Crystal; Space group; Method; VRH shear modulus G [GPa]; Young's modulus (Voigt–Reuss–Hill average) [GPa]; C11 [GPa]; C12 [GPa]; C44 [GPa]; measured
BN; F-43m; LDA; 402.2; 904.2; 820.3; 191.3; 474.1; shear modulus = 410 GPa (zincblende, ceramic, resonance ultrasound spectroscopy with micromechanics correction), Young's modulus = 850 GPa (cubic, ceramic, 298 K), C11 = 820 GPa, C12 = 190 GPa (cubic (c-BN)), C44 = 480 GPa